DFT results

When Sr4ZnCdBi4 in #8 (biaxial ε_∥ = +2.4%, (001) plane) is calculated with r2SCAN (remark: without LO-TO splitting), the top zone-centre optical mode is 151 cm^-1.

We ran HSE06 on AgYPd2 in #123 and found that its mean density of states in a window of roughly ±0.2 eV centred on E_F is 0.271 states/eV per atom, its Fermi velocity averaged over the Fermi surface is 6.070 10⁵ m/s, its Voigt–Reuss–Hill shear modulus is 37.12 GPa, its VRH Young's modulus is 99.43 GPa, its elastic stiffness c11 is 130.2 GPa and its elastic stiffness c12 is 106.2 GPa.

When ordered TaW0.5Mo0.5 in #99 is calculated with r2SCAN, the cell parameter a is 3.202 angstrom, the unit-cell edge length c is 6.541 angstrom, the D_calc is 15.88 g/cc and the mean NN distance is 2.765 angstrom.

When Sc3HfSb2C2 in #156 is calculated with SevenNet-l3i5 (machine-learned potential), the Voigt–Reuss–Hill shear modulus is 47.67 GPa, the VRH Young's modulus is 124.1 GPa, the elastic stiffness c11 is 170.9 GPa, the elastic stiffness c12 is 84.17 GPa, the elastic stiffness c13 is 66.61 GPa and the elastic stiffness c33 is 162.1 GPa.

When TaNbInC in P-3m1 is calculated with HSE06, the cell volume per atom is 16 Å³/atom.

In the lab, unstrained CdSe (P63mc) shows a volume of 28.05 Å³/atom (diffraction). When zinc-blende CdSe in F-43m (+2% biaxial strain in the (110) plane) is calculated with PBEsol, the cell volume per atom is 29 Å³/atom.

We ran HSE06 on Ca2Sn3O8 in #12 and found that its calculated direct band gap is 4.602 eV.

We ran PBEsol on BaPtInSn2 in Imm2 and found that its room-temperature resistivity is 30 uOhm cm.

We ran MACE-MPA-0 (machine-learned potential) on Sr2Pb4Sb3As in Cm and found that its highest Gamma-point phonon wavenumber of the calculated cell is 143.2 cm^-1.

When CsCaLaBr6 in #149 is calculated with PBEsol (remark: without LO-TO splitting), the top zone-centre optical mode is 208 cm^-1.

When AlZr4InC2 in #187 is calculated with LDA, the formation enthalpy is -0.8 eV/atom.

We ran r2SCAN on SrCaPt3Zn in #160 (ε_[1-100] = +1.5%, uniaxial) and found that its cell volume per atom is 19 Å³/atom.

We ran PET-OMAD-S (machine-learned potential) on SrCa4CdSe6 in C2/m (remark: without LO-TO splitting) and found that its top zone-centre optical mode is 227 cm^-1.

Experiment gives SrZnO2 (Pnma) a volume of 13.90 Å³/atom (diffraction). When SrZnO2 in P3121 is calculated with r2SCAN+D3(BJ), the cell volume per atom is 15 Å³/atom.

We ran PET-OMat-S+D3(BJ) (machine-learned potential) on LiMgTeI in #160 and found that its elastic stiffness c11 is 34.87 GPa, its elastic stiffness c12 is 23.78 GPa, its elastic stiffness c13 is 15.14 GPa, its elastic stiffness c33 is 30.81 GPa and its elastic stiffness c44 is -1.21 GPa.

When Mo4GaGeC2 in #187 is calculated with MS0, the mean density of states in a window of roughly ±0.2 eV centred on E_F is 0.494 states/eV per atom.